silicon(IV) sulfide [P4<sub>2</sub>/nmc, no. 137] was studied in PET-MAD-S 1.6+D3(BJ) (machine-learned potential) (remark: without LO-TO splitting), where its top zone-centre optical mode equals 643 cm^-1. In experiments on SiS2 (bulk chain structure of edge-sharing tetrahedra, Ibam), the highest zone-centre phonon is 630 cm⁻¹ (Raman). Within r2SCAN, TiGe (titanium germanide) [F-43m, no. 216] (remark: without LO-TO splitting) is found to have a top zone-centre optical mode of 260 cm^-1. ordered Ba<sub>0.5</sub>Ca<sub>0.5</sub>TiO<sub>3</sub> [P4/mmm, no. 123] (+0.5% biaxial strain parallel to (001)) was studied in PET-MAD-S 1.6+D3(BJ) (machine-learned potential) (remark: without LO-TO splitting), where its top zone-centre optical mode equals 784 cm^-1. Li<sub>2</sub>Al<sub>4</sub>PtNi intermetallic [R-3m, no. 166] was studied in PET-OMat-S (machine-learned potential) (remark: without LO-TO splitting), where its top zone-centre optical mode equals 449 cm^-1. ordered In<sub>0.6</sub>Ga<sub>0.2</sub>Al<sub>0.2</sub>N [Cm, no. 8] was studied in SevenNet-l3i5 (machine-learned potential) (remark: without LO-TO splitting), where its top zone-centre optical mode equals 650 cm^-1. K<sub>3</sub>W<sub>4</sub>O<sub>12</sub> (potassium tungsten oxide) [Im-3m, no. 229] was studied in PBEsol (remark: without LO-TO splitting), where its top zone-centre optical mode equals 814 cm^-1. ordered Ga<sub>0.75</sub>Al<sub>0.25</sub>P<sub>0.75</sub>As<sub>0.25</sub> [P3m1, no. 156] was studied in PBEsol (remark: without LO-TO splitting), where its top zone-centre optical mode equals 434 cm^-1. Within SevenNet-l3i5 (machine-learned potential), Al<sub>2</sub>Cr<sub>2</sub>NbHfC<sub>2</sub> [P3m1, no. 156] (remark: without LO-TO splitting) is found to have a top zone-centre optical mode of 654 cm^-1.